Q: What does DFT (PBEsol) give for Ag2CuSbO4 (P1) (remark: doubtful)?
A: The enthalpy of formation is -0.56 eV/atom.

Q: What does HISS give for Hf1 Nb1 Ni1 (P4/nmm, No. 129)?
A: The theoretical bandgap is 0.00 eV.

Task: estimate the PET-OMAD-S+D3(BJ) (machine-learned potential) result for Al1 Br4 I2 Mg1 Tl1 (C2, No. 5).
Answer: minimum optical phonon frequency ω_min at the Γ point (imaginary modes negative) 28.56 cm⁻¹

Task: estimate the MACE-MPA-0 (machine-learned potential) result for Be1 Mg3 N2 O1 (P4/mmm, No. 123).
Answer: V/N 10.3 A^3/atom

Q: What does PET-MAD-S 1.6+D3(BJ) (machine-learned potential) give for F12 Mg1 Sb2 (P-1, No. 2)?
A: The modulus of rigidity (Hill average) is 19.95 GPa, the E_Hill is 47.10 GPa, the frequency of the highest optical mode at Γ in the computed cell is 708.7 cm⁻¹ and the Hill-averaged Poisson ratio is 0.180.

Task: estimate the hybrid DFT (HSE06) result for Zr4N (Pm-3m).
Answer: density of states N(E) averaged over approximately EF ± 0.2 eV 0.709 states/eV per atom

Q: What does HLE17 give for Br2 Hf1 S2 (P-1, No. 2) (remark: doubtful)?
A: The directionally averaged hole effective mass (harmonic mean) is 2.470 mₑ.

Q: What does DFT (r2SCAN) give for Ge3 Ni2 O8 (C2/m, No. 12)?
A: The largest local magnetic moment (spin contribution) is 1.676 μB.

Q: What does DFT (PBEsol) give for Bi2 Hf1 O6 Sr1 (R3, No. 146) (at a pressure of 9 GPa)?
A: The V/N is 14.1 A^3/atom.

Q: What does DFT (PBEsol) give for CaMnSi2O6 (R-3) (remark: without LO-TO splitting)?
A: The maximum zone-center phonon frequency (no LO-TO splitting) is 1043 cm⁻¹.

Q: What does SCAN+rVV10 give for Al1 Ca2 Ga1 O5 (Cm, No. 8)?
A: The average electron effective mass is 0.41 mₑ.

Task: estimate the PET-OMat-S (machine-learned potential) result for Mo6 Nb4 Ti1 Zr1 (C2/m, No. 12).
Answer: modulus of rigidity (Hill average) 32.15 GPa, E_Hill 91.24 GPa, Hill-averaged Poisson ratio 0.419, polycrystalline longitudinal sound velocity 5.109 km s⁻¹, polycrystalline transverse sound velocity 1.908 km s⁻¹ and Debye temperature from elastic wave velocities 250.6 K

Q: What does DFT (PBEsol) give for In1 Zn3 Zr2 (Pmm2, No. 25) (remark: without LO-TO splitting)?
A: The maximum zone-center phonon frequency (no LO-TO splitting) is 244 cm⁻¹.

Q: What does SevenNet-0 (machine-learned potential) give for Pb4 S1 Se2 Te1 (P2/m, No. 10)?
A: The enthalpy of formation is -0.51 eV/atom.

Task: estimate the LDA (VWN) result for MoCu (Pmma).
Answer: density of states N(E) averaged over approximately EF ± 0.2 eV 0.733 states/eV per atom and mean carrier speed at the Fermi energy 3.907 10⁵ m/s

Task: estimate the DFT (r2SCAN) result for Ca2 N4 Sn1 Zr1 (P2/m, No. 10) (at a pressure of 4 GPa).
Answer: minimum optical phonon frequency ω_min at the Γ point (imaginary modes negative) 103.2 cm⁻¹

Q: What does DFT (PBEsol) give for K3 S1 Se3 Ta1 (Cm, No. 8)?
A: The minimum optical phonon frequency ω_min at the Γ point (imaginary modes negative) is 41.65 cm⁻¹, the orientationally averaged electronic relative permittivity εr,∞ is 3.979 and the orientationally averaged refractive index in the long-wavelength limit is 1.995.

Task: estimate the PET-MAD-S 1.6 (machine-learned potential) result for Cd2 Se1 Te3 Zn2 (Cm, No. 8) (remark: without LO-TO splitting).
Answer: maximum zone-center phonon frequency (no LO-TO splitting) 183 cm⁻¹

Task: estimate the DFT (r2SCAN) result for C1 Hf2 Sb1 (P6_3/mmc, No. 194).
Answer: a-axis lattice constant 3.420 Å, lattice parameter c 13.70 Å, volumetric mass density 11.74 g/cm^3 and mean NN distance 2.475 Å

Task: estimate the DFT (r2SCAN) result for Hg1 K1 P1 Rb1 (P6_3mc, No. 186) (keeping the RbKNaP lattice).
Answer: density of states N(E) averaged over approximately EF ± 0.2 eV 0.714 states/eV per atom

Q: What does HSE06+D3(BJ) give for Sb4 Se3 (R-3m, No. 166)?
A: The V/N is 26.4 A^3/atom.

Q: What does DFT (LDA) give for Fe6 Ni1 Pd1 Pt4 (I4/mmm, No. 139)?
A: The net magnetization is 1.59 μ_B/atom.

Q: What does DFT (PBEsol) give for N2 Ti1 Zr1 (R-3m, No. 166)?
A: The enthalpy of formation is -1.88 eV/atom.

Q: What does rev-vdW-DF2 give for 3R-MoSe2 (R3m, No. 160) (-0.75% uniaxial deformation along [11-20])?
A: The theoretical bandgap is 0.86 eV.
As measured, MoSe2 (R3m) has an optical gap of 1.54 eV (nanostructure, 1 layer, photoluminescence).

Q: What does DFT (r2SCAN) give for Ag1 Ga1 Hf1 Pd1 (F-43m, No. 216)?
A: The volumetric mass density is 11.42 g/cm^3, the mean NN distance is 2.795 Å, the a-axis lattice constant is 6.455 Å and the average nearest-neighbor distance at the 8-coordinate Ga site is 2.795 Å.

Task: estimate the G0W0+BSE result for Br1 F2 Na1 (P6_3/mmc, No. 194) (at a pressure of 16 GPa).
Answer: lowest direct exciton binding energy 1.513 eV and index of refraction n at a wavelength of 589 nm accounting for electron-hole attraction 1.633

Q: What does PET-OMat-S (machine-learned potential) give for ZrPtCoAl (F-43m) (remark: not the ground state)?
A: The minimum optical phonon frequency ω_min at the Γ point (imaginary modes negative) is 124.3 cm⁻¹.

Q: What does DFT (PBEsol) give for Hf1 Rh2 Ta1 (P-1, No. 2)?
A: The volumetric mass density is 14.17 g/cm^3, the mean NN distance is 2.639 Å, the a-axis lattice constant is 5.278 Å, the lattice parameter b is 5.301 Å, the lattice parameter c is 5.307 Å and the average distance d_avg from Ta to the 12 nearest atoms is 2.934 Å.

Task: estimate the DFT (r2SCAN) result for Cu3 O4 Sr1 (Cmmm, No. 65).
Answer: a-axis lattice constant 5.468 Å, lattice parameter b 10.92 Å, lattice parameter c 3.558 Å, volumetric mass density 5.350 g/cm^3, mean NN distance 2.013 Å and average distance d_avg from O to the 3 nearest atoms 1.926 Å

Task: estimate the DFT (PBEsol) result for Ge5 Si3 W4 (Imm2, No. 44).
Answer: density of states N(E) averaged over approximately EF ± 0.4 eV 0.217 states/eV per atom

Task: estimate the hybrid DFT (HSE06) result for wurtzite GaN (P63mc) (+2% biaxial strain in the (10-10) plane, other dimensions held).
Answer: theoretical bandgap 2.80 eV
In the lab, unstrained GaN (wurtzite, P63mc) shows a band gap of 3.4 eV (optical).

Q: What does vdW-DF2 give for MgAu2ZnGa (P3m1)?
A: The V/N is 21.2 A^3/atom.